Calculations on monoclinic Fe$_{13}$Si$_2$(100) [C2/m, monoclinic] (film 11.3 angstroms in thickness) with TASK yield a mean density of states in a window of roughly ±0.2 eV centred on E$_F$ of 0.538 states/eV per atom, an electron spin polarization in an energy window around E$_F$ of -46.40 % and a maximum site-projected spin moment of 3.059 Bohr magnetons.
With DFT-r2SCAN, we obtain for As substituting for O in double perovskite Sr2AlTaO6 [Fm-3m] (1 in 24) an average distance from the dopant site to its 2 nearest neighbors of 2.370 Å and a ΔV/V (per-atom volumes) of 6.926 %.
With r2SCAN-L, we obtain for Sr2Pt2SiGe5 [Amm2] a mean density of states in a window of roughly ±0.4 eV centred on E$_F$ of 0.330 states/eV per atom.
Calculations on InSe3 [P1] with r2SCAN+D3(BJ) yield an average volume per atom of 29.0 A^3/atom.
Calculations on a neutral vacant La site ($\mathrm{Vac_{La}}$) (5-fold site) in rhombohedral La$_8$As$_3$P$_3$N [R$\bar{3}$m, rhombohedral] (cell size N$_{atoms}$ = 30) with DFT-r2SCAN yield a mean radial displacement of the defect's first coordination shell (positive outward) of 0.159 Å and a largest host-atom relaxation distance of 0.417 Å.
Calculations on Zn substituting for Hg (site 1 of 2) in MgHgSe2 [P1] (1 in 8) with DFT-HSE06 yield a calculated largest energy gap near the Fermi level of 1.793 eV and a calculated energy gap between occupied and unoccupied states of 1.793 eV.
Calculations on monoclinic La$_6$SbBiAs$_4$ [C2, monoclinic] with PET-OMAD-S (machine-learned potential) yield a ΔH$_f$ of -1.23 eV/atom.
With DFT-PBEsol, we obtain for a Mo-for-Ti substitution ($\mathrm{Mo_{Ti}}$) (site 2 of 2) in monoclinic Ba$_2$LaTi$_3$O$_9$ [P2/m, monoclinic] (sublattice concentration 1/6) a mean density of states in a window of roughly ±0.4 eV centred on E$_F$ of 0.197 states/eV per atom, an electron spin polarization in an energy window around E$_F$ of -5.72 %, a total magnetization of the cell of 1.763 Bohr magnetons and a maximum site-projected spin moment of 0.867 Bohr magnetons.
Calculations on orthorhombic ordered Sn$_{0.5}$Ge$_{0.5}$Te [Cmcm, orthorhombic] with r2SCAN+rVV10 yield a mean density of states in a window of roughly ±0.4 eV centred on E$_F$ of 0.247 states/eV per atom and a ΔE$_{mix}$ vs. I4/mmm GeTe and I4/mmm SnTe of 9.922 meV/atom.
With DFT-r2SCAN, we obtain for tetragonal TaW$_3$GeSi$_7$ [P4mm, tetragonal] a ΔH$_f$ of -0.26 eV/atom.
With DFT-HSE06, we obtain for tetragonal ScTa$_4$Fe$_5$(110) [P4/mmm, tetragonal] (film 8.6 angstroms in thickness) (remark: doubtful: it includes the strain energy of another functional's geometry) a surface energy σ of 2.41 J/m2.
With DFT-r2SCAN, we obtain for rhombohedral Sc$_6$ReO$_{12}$(10$\bar{1}$1) [R$\bar{3}$, rhombohedral] (film 11.7 angstroms in thickness) a total magnetic moment per atom of 0.05 μB/atom.
Calculations on a Cl-for-Se substitution ($\mathrm{Cl_{Se}}$) (6-fold site) in orthorhombic SrCaMnSe$_3$ [Cmcm, orthorhombic] (sublattice concentration 1/18) with DFT-r2SCAN (remark: not the ground state) yield a substitution energy of 0.91 eV.
With DFT-r2SCAN, we obtain for a neutral vacant Zr site ($\mathrm{Vac_{Zr}}$) (next to 2 In and 10 Zr) in cubic Zr$_7$In [Fm$\bar{3}$m, cubic] (cell size N$_{atoms}$ = 32) a mean radial displacement of the defect's first coordination shell (positive outward) of 0.013 Å and a largest host-atom relaxation distance of 0.079 Å.
Calculations on a Ti-for-Te substitution ($\mathrm{Ti_{Te}}$) (4-fold site) in tetragonal digallium pentatelluride [I4/m, tetragonal] (sublattice concentration 1/40) with SevenNet-0 (machine-learned potential) yield a substitution energy of -0.06 eV.
Calculations on orthorhombic MoPt$_6$Ni$_5$(001) [Immm, orthorhombic] (film 11.4 angstroms in thickness) with DFT-r2SCAN yield a total magnetic moment per atom of 0.33 μB/atom.
Experiment gives Ca2SiO4 (P21/c) a volume of 12.32 Å³/atom (diffraction). Calculations on monoclinic dicalcium silicate [C2/c, monoclinic] with DFT-HSE06 yield an average volume per atom of 13.6 A^3/atom.
Calculations on trigonal Ti$_2$Ru$_3$Ga(10$\bar{1}$0) [P$\bar{3}$m1, trigonal] (film 11.1 angstroms in thickness) with DFT-HSE06 yield a work function of 4.06 eV.
With optB88-vdW, we obtain for rhombohedral Sc$_4$Ir$_2$Rh(0001) [R$\bar{3}$m, rhombohedral] (film 7.3 angstroms in thickness) a work function of 2.28 eV.
Calculations on the (100) surface of ErFe2Si2 [I4/mmm] (5.8 Å film) with PBEsol+DMFT yield a maximum PM-phase persistent d-shell moment of 1.205 Bohr magnetons, a maximum equal-time d-shell moment of 1.976 Bohr magnetons and a mass enhancement factor of 2.403.
With EV93, we obtain for orthorhombic Zr$_2$CuSi$_4$(001) [Cmcm, orthorhombic] (film 9.2 angstroms in thickness) a work function of 3.96 eV.
With DFT-r2SCAN, we obtain for Cu substituting for Cd (next to 1 S and 3 Te) in CdZn3S3Te [P3m1] (1 in 6) a unit-cell parameter a of 3.944 Å, a unit-cell parameter c of 26.68 Å, an average distance from the dopant site to its 4 nearest neighbors of 2.474 Å and a ΔV/V (per-atom volumes) of -2.012 %.
With DFT-HSE06, we obtain for Hf substituting for Sc in Sc2In2AlN5 [R-3m] (1 in 8) a calculated largest energy gap near the Fermi level of 2.352 eV and a calculated energy gap between occupied and unoccupied states of 0.000 eV.
Calculations on triclinic Mn$_2$CuAs$_2$O$_8$(001) [P$\bar{1}$, triclinic] (film 12.3 angstroms in thickness) with HSE12 yield a maximum site-projected spin moment of 4.376 Bohr magnetons.